Computed values

Compound; Symmetry; System; Theory; Remark; Result; lab value
Pt4Pd; R-3m; -; r²SCAN; -; formation energy -0.02 eV per atom; -
Cu4AuEr; F-43m; -; HSE; -; "density of states within about 0.2 eV of the Fermi level 0.407 states/eV per atom; spin polarisation near the Fermi level -22.21 %; largest spin moment on one atom 3.080 μB"; -
Al2MgSr; R3m; -; HSEsol; -; "density of states within about 0.2 eV of the Fermi level 0.526 states/eV per atom; mean Fermi velocity 5.542 10⁵ m/s"; -
BCT-zinc monoxide; -; +1.6% [001] uniaxial strain; GW (G₀W₀@PBEsol); -; calculated smallest direct gap 2.226 eV; unstrained ZnO (wurtzite, P63mc): band gap = 3.37 eV
AuRb2Cl; Cmcm; +2.4% [010] uniaxial strain; r²SCAN; -; lowest optical phonon at the zone centre (negative if imaginary) 23.80 cm⁻¹; -
Au3W; Pmmm; at the lattice parameters of WPt3; GGA-PBEsol; without LO-TO splitting; highest zone-center phonon frequency 205 cm⁻¹; -
AlCuMg; Imma; at 10 GPa; GGA-PBEsol; -; calculated band gap 0.00 eV; -
InMg2Pd3; P-3m1; -; AM05; -; "density of states within about 0.4 eV of the Fermi level 0.375 states/eV per atom; energy of mixing from PdIn and PdMg in the Pm-3m structure -42.12 meV/atom"; -
Mg3RhGa2; Immm; -1% uniaxial strain along [100]; mTASK; -; calculated band gap 0.00 eV; -
Sn6S2Se3Te; C2/m; -; GGA-PBEsol; -; bulk modulus 54 GPa; -
Lu2CaS3; P-3m1; -; PBEsol+SOC; -; density of states within about 0.2 eV of the Fermi level 0.307 states/eV per atom; -
Pd3Zn; I4/mmm; -; r²SCAN; -; calculated band gap 0.00 eV; -
YPd2Al; P63/mmc; +2.25% shear strain between [11-20] and [1-100]; r²SCAN; -; "mean distance to the nearest neighbour 2.674 Å; shortest distance from Al to its first shell of neighbours 2.582 Å; longest distance from Al to its first shell of neighbours 2.637 Å"; -
Zn4SeTe3; P4/mmm; -; r²SCAN; -; density of states within about 0.2 eV of the Fermi level 0.381 states/eV per atom; -
Al3BN4; P-43m; -; HSE; -; calculated band gap 4.62 eV; -
hexagonal dilithium peroxide; -; biaxially strained by +2% in the (11-20) plane; GGA-PBEsol; -; static dielectric constant 10.4; -
InAuTi4C2; P-6m2; -; GGA-PBEsol; -; resistivity at 300 K 51.0 μΩ cm; -
Mn3V2O8; P-1; -; MS0; -; largest spin moment on one atom 4.470 μB; Mn3V2O8 (Cmce): ordered moment = 4 μB (for Mn, 3.04 K, neutron powder diffraction)
BeHg3S4; I-42m; +0.5% biaxial strain in the (001) plane; r²SCAN; -; volume 22.5 Å³ per atom; -
Pd5TiSi4; P4/mmm; -; r²SCAN; -; "density 8.028 g/cm³; mean distance to the nearest neighbour 2.585 Å; lattice constant a 3.019 Å; lattice constant c 15.71 Å; mean distance from the Pd site to its first shell of neighbours 2.811 Å"; -
AuAgPt2Zr8; I4/mmm; biaxially strained by -1.6% in the (100) plane; DFT-LDA; -; density of states within about 0.4 eV of the Fermi level 0.671 states/eV per atom; -
BaSrSnO4; Cmcm; -; r²SCAN; without LO-TO splitting; highest zone-center phonon frequency 752 cm⁻¹; -
ZrVSi2O7; C2; -; HSE; -; largest spin moment on one atom 2.421 μB; -
Hf3S5Se; Cm; -; TASK; -; calculated band gap 1.82 eV; Hf3S5Se (alloy, P-3m1): band gap = 1.73 eV (300 K, optical absorption edge)